Computed values

| crystal | symmetry | theory | average volume per atom [Å³ per atom] | expt. |
|---|---|---|---|---|
| ordered InGa₀.₅Al₀.₅O₃ | Cm, No. 8 | PBE | 12.2 | - |
| B20 OsSi | - | PET-MAD-S 1.6 (machine-learned potential) | 13.4 | volume = 13.22 Å³/atom (diffraction) |